Simulation summary

| formula | space group | case | theory | remark | ionization potential [eV] | measured |
|---|---|---|---|---|---|---|
| Cd₂ZnTe₃ (cadmium zinc telluride) | I4̄m2, #119 | (100) surface plane, film 9.1 angstroms in thickness | PBE+D3(BJ) | - | 5.25 | - |
| Sn₂AsPCl₂ | Pm, #6 | 2D form, 2-layer-thick film | r2SCAN+D3(BJ) | doubtful | 4.75 | - |
| MoSSe | P3̄m1, #164 | 2D form, 3-layer-thick film | PBE+D3(BJ) | doubtful | 4.57 | - |
| tantalum pentoxide (Ta₂O₅) | Pmmn, #59 | (010) surface plane, film 13.0 angstroms in thickness | PBE | - | 5.51 | - |
| In₂AlSb₃ (indium aluminum antimonide) | I4̄m2, #119 | (100) surface plane, film 9.1 angstroms in thickness | PBE+D3(BJ) | - | 4.50 | - |
| beta-NaFeO2-type lithium thiogallate (010) surface | - | film 15.8 angstroms in thickness | LDA | - | 6.54 | - |
| InAl₂AsSb₂ (112̄0) surface | P3m1, #156 | film 4.4 angstroms in thickness | HSE06 | - | 5.61 | - |
| Ga2AlAs2Sb | Pmn21 | (100) surface, 4.1 Å film | HSE06@PBE | - | 5.56 | - |
| MnBiSbTe₄ | R3m, #160 | 2D form, 2-layer-thick film | LDA | doubtful | 4.58 | - |
| NbVO₅ (niobium vanadium oxide) | Cm, #8 | (010) surface plane, film 9.3 angstroms in thickness | HSE06 | - | 7.71 | - |
| scandium(III) telluride (Sc₂Te₃) | - | 2D form | PBE | - | 5.38 | - |
| Sc2SeTe2 | - | sheet | HSE03 | - | 5.57 | - |
| HgZnSeTe (112̄0) surface | P3m1, #156 | film 4.3 angstroms in thickness | r²SCAN | - | 5.87 | - |
| HgCd₂S₂Se (112̄0) surface | P3m1, #156 | film 4.3 angstroms in thickness | HSE06 | - | 6.35 | - |
| Na₂MnCl₄ (sodium manganese chloride) | Pbam, #55 | (010) surface plane, film 17.6 angstroms in thickness | BLYP | - | 4.79 | - |
| TiSn₂S₆ (titanium tin sulfide) | C2/m, #12 | 2D form, 2-layer-thick film | r²SCAN | - | 6.71 | - |
| wurtzite ZnO | P63mc | (10-10) surface, 8.5 Å film | LDA | - | 6.23 | ionisation energy 7.82 eV ((10-10) face) |
| FeOCl-type hafnium nitride chloride | - | 2D form, 2-layer-thick film | HSE03 | - | 6.76 | - |
| rock-salt sodium bromide (110) surface | - | film 8.5 angstroms in thickness | HSE06 | - | 6.95 | - |
| CsGaS₂-mC16 (001) surface | C2/c, #15 | film 5.5 angstroms in thickness | vdW-DF-cx | - | 5.01 | - |
| perovskite sodium magnesium fluoride (001) surface | Pnma, #62 | film 5.4 angstroms in thickness | r²SCAN | - | 8.17 | - |
| InCu₃O₂ (indium copper oxide) | R3̄m, #166 | (0001) surface plane, film 6.5 angstroms in thickness | PBE | - | 4.67 | - |
| beta-silicon nitride (0001) surface | P6₃/m, #176 | film 4.4 angstroms in thickness | PBE | - | 5.78 | - |
| Al₂NP (112̄0) surface | P3m1, #156 | film 8.6 angstroms in thickness | PBE | - | 5.02 | - |
| GeSi₄C (112̄0) surface | P3m1, #156 | film 3.6 angstroms in thickness | LDA | - | 5.05 | - |
| ordered SnS₁.₅Se₀.₅ | Cm, #8 | 2D form, 2-layer-thick film | HSE06 | - | 6.78 | - |
| IrCoGeSi | P21 | (100) surface, 4.6 Å film | PBE | - | 4.75 | - |
| AgBi2S3Br | P21/m | (010) surface, 4.0 Å film | HSE06@PBE | - | 6.04 | - |
| boron nitride (BN) | - | germanium at the nitrogen position in a sheet, substitution level 1/16 | PBEsol | - | 5.26 | - |
| tin dioxide (SnO₂) | P6₃mc, #186 | 2D form, 3-layer-thick film | r2SCAN+D3(BJ) | doubtful | 8.68 | SnO2 (P42/mnm): ionisation energy 8.6 eV |
| GaAlNP | R3m | (11-20) surface, 5.3 Å film | PBE+D3(BJ) | - | 5.15 | - |
| clausthalite (lead selenide) | - | (001) surface plane, film 12.4 angstroms in thickness | SCAN | - | 4.64 | - |